DFT results

We ran r²SCAN on orthorhombic La2Rh (Pnma, orthorhombic) and found that its incompressibility is 32 GPa.

We ran r²SCAN on orthorhombic Fe3Ir13 (Amm2, orthorhombic) and found that its D_calc is 19.90 g/cc, its energy relative to competing phases is 29 meV atom⁻¹, its cohesive energy E_c is 6.73 eV per atom and its N(E_F) is 0.80 per eV per atom.

When AcWN3 (R3c) is calculated with HSE06, the theoretical smallest direct gap is 1.84 eV.

We ran the study of adsorption in the RPA (on RPBE's orbitals and r2SCAN's structures) on the (010) surface of VRh4Cd4Zn (Cmmm) (sites: 1) and found that its CO adsorption energy E_ads calculated within the random-phase approximation (RPA) is 0.06 eV.

We ran r2SCAN+U on V7O8 (Cm) and found that its D_calc is 5.23 g/cc, its energy relative to competing phases is 25 meV atom⁻¹ and its N(E_F) is 0.31 per eV per atom.

We ran r²SCAN on rhombohedral HfAl4C4 (R-3m, rhombohedral) and found that its incompressibility is 188 GPa.

When a neutral O vacancy in Li3FeAl2O6 (C2/m) is calculated with r2SCAN+U, the ΔM_tot per vacancy is 2 μ_B.

When the (116) surface of TmZrGa4 (I-4m2) is calculated with r²SCAN (remark: perhaps lowered by a distortion), the surface energy is 1.2 J/m^2.

When monoclinic Cs6Cu12ScTi2Mo2ReTe8Se12S4 (001) (C2, monoclinic) is calculated with r²SCAN, the surface energy is 0.2 J/m^2.

We ran r²SCAN on the (0001) surface of Ca2PbZrO6 (R3) and found that its surface energy is 1.0 J/m^2.

We ran r²SCAN on orthorhombic Cu24Ge7Sb (Imm2, orthorhombic) and found that its magnetic moment is 0.0 μ_B/atom.

We ran DD-r2SCANH with spin-orbit coupling on cubic Zn4B6O12Se (I-43m, cubic) and found that its theoretical E_gap is 7.6 eV. As measured, it has a band gap of 4.42 eV (optical).

When orthorhombic ZrVIr (010) (Amm2, orthorhombic) is calculated with r²SCAN, the surface energy is 2.6 J/m^2.

We ran r²SCAN on orthorhombic La3GaTe6 (Cmc21, orthorhombic) and found that its theoretical E_gap is 1.2 eV.

When orthorhombic KAcSiO4 (101) (Pnma, orthorhombic) is calculated with r²SCAN, the surface energy is 0.8 J/m^2.

We ran r²SCAN on orthorhombic Zr2IrPtAuHg (Amm2, orthorhombic) and found that its magnetic moment is 0.0 μ_B/atom.